Crystal, Space group, Case, measured, Method, Remark, Highest Γ-point phonon frequency [1/cm]
CoNi7, Fm-3m, on the lattice of CoIr7, -, HSE06, without LO-TO splitting, 191
CsVCl6, R-3, -, -, PET-OMAD-S (machine-learned potential), without LO-TO splitting, 342
Lu2O2Te, P-3m1, +0.5% biaxial strain in the (10-10) plane, -, PET-OMat-S (machine-learned potential), without LO-TO splitting, 459
MnFe2ZnN, P4/mmm, "+2% biaxial strain in the (110) plane, other dimensions held", -, PET-OMat-S (machine-learned potential), without LO-TO splitting, 575
AgLiCdO2, P3m1, -, -, MACE-MPA-0 (machine-learned potential), without LO-TO splitting, 471
SrK2SiS3Se, P1, -, -, PBEsol, without LO-TO splitting, 504
RhPt4Al5, P4/m, -, -, PBEsol, without LO-TO splitting, 356
CuPdP, P4/nmm, -, -, PBEsol, without LO-TO splitting, 350
MgAgAs-type TiPtGe, -, -, -, PBEsol, without LO-TO splitting, 248
Mg2Pb2SnS5, R3m, -2.4% uniaxial strain along [0001], -, PBEsol, without LO-TO splitting, 312
Cd2HfO4, C2/m, -, -, PBEsol, without LO-TO splitting, 665
w-BAs, -, at 16 GPa, "BAs (zinc blende, F-43m) at ambient pressure: highest zone-centre phonon = 698 cm⁻¹ (single crystal, 294 K, Raman spectroscopy)", PBEsol, without LO-TO splitting, 784
Fe2Pd3Cu, P4/mmm, on the lattice of Fe2Pd3Au, -, PBEsol, without LO-TO splitting, 221
Ca2AsPS6, R3, "+1% biaxial strain in the (0001) plane, other dimensions held", -, rVV10, without LO-TO splitting, 527
BaCaS2O8, R-3, -, -, MACE-MPA-0 (machine-learned potential), without LO-TO splitting, 1078
V3W2, R-3m, -, -, HSE06, without LO-TO splitting, 296
Cu3SbS4, P-43m, on the lattice of Cu3AsS4, "Cu3SbS4 (I-42m): highest zone-centre phonon = 340 cm⁻¹ (nanostructure, micro-Raman)", HSE06, without LO-TO splitting, 361
BeZnCdTe3, Cc, -, -, PBEsol, without LO-TO splitting, 452
Hf2ZnN, R-3m, -, -, PET-OMat-S (machine-learned potential), without LO-TO splitting, 523
SrPbCu2As2, P-3m1, -, -, PET-OMat-S (machine-learned potential), without LO-TO splitting, 196
Hf2VTiN4, Pmm2, -, -, SevenNet-0 (machine-learned potential), without LO-TO splitting, 497
BaCuO2, P4/mmm, -, -, PBEsol+D4, without LO-TO splitting, 450
Zr2Cd, P63/mmc, -, -, MACE-MPA-0 (machine-learned potential), without LO-TO splitting, 171
MoPt2, Immm, +0.8% biaxial strain in the (100) plane, -, HSE06, without LO-TO splitting, 180
Zn3S2Se, Pmn21, -, -, r²SCAN, without LO-TO splitting, 335
Zn4Te3O, P-43m, -, -, PBEsol, without LO-TO splitting, 340
dehydroxylated pyrophyllite (Al2Si4O11), -, -1.5% uniaxial strain along [010], -, rVV10, without LO-TO splitting, 1084
Y2Ir2In, Immm, +1.5% biaxial strain in the (100) plane, -, HSE06, without LO-TO splitting, 194
Cs2Cd2SSe2, C2/m, +2% biaxial strain in the (100) plane, -, SevenNet-0+D3(BJ) (machine-learned potential), without LO-TO splitting, 285
Zr3Ti6CN2, C2/m, "+2.4% biaxial strain in the (001) plane, other dimensions held", -, r²SCAN, without LO-TO splitting, 622
SrPdP, P63/mmc, -, -, PET-OMAD-S (machine-learned potential), without LO-TO splitting, 319
Sc3Ga2N5, C2/m, -, -, PET-MAD-S 1.6 (machine-learned potential), without LO-TO splitting, 648